We ran DFT (PBEsol) on TaInS2 [P-6m2] (+2.4% uniaxial strain along [0001]) (remark: doubtful: two programs disagree under PBEsol) and found that its e-ph resistivity at room temperature (I ∥ ab) is 32.84 micro-ohm cm and its λ is 0.462.
When Ga3PdSr2 [P-6m2] is calculated with DFT (r2SCAN), the e-ph resistivity at room temperature (I ∥ ab) is 23.57 micro-ohm cm, the phonon-induced electrical resistivity in the c direction at room temperature is 85.67 micro-ohm cm, the λ is 0.546 and the electronic mean free path at room temperature is 4.642 nm.
When Ba3Ca [P4/mmm] is calculated with DFT (PBEsol), the e-ph resistivity at room temperature (I ∥ ab) is 81.15 micro-ohm cm, the phonon-induced electrical resistivity in the c direction at room temperature is 93.64 micro-ohm cm, the λ is 0.472 and the electronic mean free path at room temperature is 4.094 nm.
When ClLa2N [R-3m] (at the lattice parameters of La2CCl) is calculated with DFT (PBEsol), the e-ph resistivity at room temperature (I ∥ ab) is 26.78 micro-ohm cm, the phonon-induced electrical resistivity in the c direction at room temperature is 425.3 micro-ohm cm, the λ is 0.242 and the electronic mean free path at room temperature is 9.805 nm.
When AgMg6Zn [I4/mmm] is calculated with DFT (r2SCAN), the e-ph resistivity at room temperature (I ∥ ab) is 7.016 micro-ohm cm, the phonon-induced electrical resistivity in the c direction at room temperature is 8.212 micro-ohm cm, the λ is 0.351 and the electronic mean free path at room temperature is 15.55 nm.
We ran DFT (PBEsol) on GaBNSb [P3m1] (+2.4% biaxial strain in the (0001) plane) and found that its e-ph resistivity at room temperature (I ∥ ab) is 41.34 micro-ohm cm, its phonon-induced electrical resistivity in the c direction at room temperature is 107.4 micro-ohm cm, its λ is 0.369 and its electronic mean free path at room temperature is 8.033 nm.
When C4MoNb2W [P3m1] is calculated with DFT (r2SCAN), the e-ph resistivity at room temperature (I ∥ ab) is 25.44 micro-ohm cm, the phonon-induced electrical resistivity in the c direction at room temperature is 127.4 micro-ohm cm, the λ is 0.604 and the electronic mean free path at room temperature is 4.537 nm.
We ran DFT (r2SCAN) on HfMo4TaW2 [P4/mmm] and found that its e-ph resistivity at room temperature (I ∥ ab) is 5.384 micro-ohm cm, its phonon-induced electrical resistivity in the c direction at room temperature is 5.237 micro-ohm cm, its λ is 0.256 and its electronic mean free path at room temperature is 15.67 nm.
We ran DFT (r2SCAN) on SiTaTi [P-62m] and found that its e-ph resistivity at room temperature (I ∥ ab) is 86.79 micro-ohm cm, its phonon-induced electrical resistivity in the c direction at room temperature is 113.2 micro-ohm cm, its λ is 0.367 and its electronic mean free path at room temperature is 3.164 nm.
When bcc K ((001)-plane biaxial strain: -2%) is calculated with DFT (r2SCAN), the e-ph resistivity at room temperature (I ∥ ab) is 3.417 micro-ohm cm, the phonon-induced electrical resistivity in the c direction at room temperature is 3.532 micro-ohm cm, the λ is 0.107 and the electronic mean free path at room temperature is 66.06 nm. In the lab, unstrained K (Im-3m) shows a resistivity of 7 μΩ cm (273 K), a resistivity of 6.29 μΩ cm (273 K, electrical conductivity) and an electron–phonon coupling constant of 0.11 (point-contact (transport-like) lambda, free-electron model, point-contact spectroscopy).
We ran DFT (PBEsol) on C40 Si2V and found that its e-ph resistivity at room temperature (I ∥ ab) is 62.01 micro-ohm cm, its phonon-induced electrical resistivity in the c direction at room temperature is 32.66 micro-ohm cm, its λ is 0.370 and its electronic mean free path at room temperature is 4.224 nm. When it is measured, the resistivity is 59.6 μΩ cm (CrSi2 type, single crystal, in the basal plane, 298 K) and the resistivity is 34.1 μΩ cm (CrSi2 type, single crystal, along c, 298 K).
When ZrNi4Ag [F-43m] (+2.4% biaxial strain in the (001) plane) is calculated with DFT (PBEsol), the e-ph resistivity at room temperature (I ∥ ab) is 14.88 micro-ohm cm, the phonon-induced electrical resistivity in the c direction at room temperature is 13.64 micro-ohm cm, the λ is 0.144 and the electronic mean free path at room temperature is 9.034 nm.
When Ge2LaMgNi2 [P-3m1] is calculated with DFT (PBEsol), the e-ph resistivity at room temperature (I ∥ ab) is 41.02 micro-ohm cm, the phonon-induced electrical resistivity in the c direction at room temperature is 81.09 micro-ohm cm, the λ is 1.061 and the electronic mean free path at room temperature is 3.178 nm.
We ran DFT (PBEsol) on AlCZr2 [P63/mmc] (at the lattice parameters of Ti2AlC) and found that its e-ph resistivity at room temperature (I ∥ ab) is 39.56 micro-ohm cm, its phonon-induced electrical resistivity in the c direction at room temperature is 74.42 micro-ohm cm, its λ is 0.977 and its electronic mean free path at room temperature is 2.821 nm.
We ran DFT (r2SCAN) on CuPd [P3m1] (at the lattice parameters of RhPd) and found that its e-ph resistivity at room temperature (I ∥ ab) is 4.642 micro-ohm cm, its phonon-induced electrical resistivity in the c direction at room temperature is 5.851 micro-ohm cm, its λ is 0.174 and its electronic mean free path at room temperature is 19.67 nm. Measurements on unstrained CuPd (Pm-3m) find a resistivity of 5.48 μΩ cm (polycrystal, 295 K, resistometry).
We ran DFT (r2SCAN) on N3TaVZr [P3] and found that its e-ph resistivity at room temperature (I ∥ ab) is 51.72 micro-ohm cm, its phonon-induced electrical resistivity in the c direction at room temperature is 91.11 micro-ohm cm, its λ is 0.396 and its electronic mean free path at room temperature is 5.055 nm.